MoNi4 (I4/m): calculated and measured properties

Lattice constant a
- calculated, r2SCAN meta-GGA: 5.671 Å
- calculated, DFT (PBEsol): 5.652 Å
- calculated, DFT (PBE): 5.731 Å
- experiment: 5.724 Å (tetragonal, X-ray diffraction)
- experiment: 5.72 Å
- experiment: 5.73 Å (D1a)
- experiment: 5.683 Å (β, tetragonal)

Volume
- calculated, r2SCAN meta-GGA: 11.33 Å³/atom
- calculated, vdW-DF2: 12.57 Å³/atom
- calculated, HSE12: 11.16 Å³/atom
- calculated, DFT-LDA: 10.93 Å³/atom
- calculated, DFT (PBE): 11.69 Å³/atom
- calculated, MACE-MPA-0 (machine-learned potential): 11.77 Å³/atom
- calculated, r²SCAN+rVV10: 11.22 Å³/atom
- calculated, HISS+SOC: 11.08 Å³/atom
- calculated, optB86b-vdW: 11.44 Å³/atom
- calculated, PET-OMAD-S (machine-learned potential): 11.24 Å³/atom
- calculated, HISS: 11.08 Å³/atom
- calculated, DFT (PBEsol): 11.22 Å³/atom
- calculated, SCAN+rVV10: 11.14 Å³/atom
- calculated, HSE06 hybrid DFT: 11.24 Å³/atom
- experiment: 11.66 Å³/atom (diffraction)